First-principles data

At the PET-OMat-S+D3(BJ) (machine-learned potential) level, Tl3CuP2Te2 in P-4m2 (remark: without LO-TO splitting) shows a top zone-centre optical mode of 271 1/cm.
According to r²SCAN, AlCuY in P-62m has an a-axis length of 7.156 Å, a cell parameter along the c axis of 3.858 Å, a ρ_calc of 5.225 g/cm^3 and a mean nearest-neighbour (NN) spacing of 2.725 Å. In the lab, it shows a = 7.046, c = 4.038 Å (hexagonal ZrNiAl type, 300 K, powder XRD).